First-principles data

Formula	Space group	Case	Method	Theoretical widest gap near the Fermi level [eV]	Theoretical gap between filled and empty levels [eV]	measured
WMoSe4 (tungsten molybdenum selenide)	Pmmn	neutral W_Mo, periodic cell with 24 atoms	HSE06@PBE	1.329	1.329	Mo0.5W0.5Se2 (monolayer, P63/mmc): optical gap = 1.57 eV (monolayer, 300 K, photoluminescence)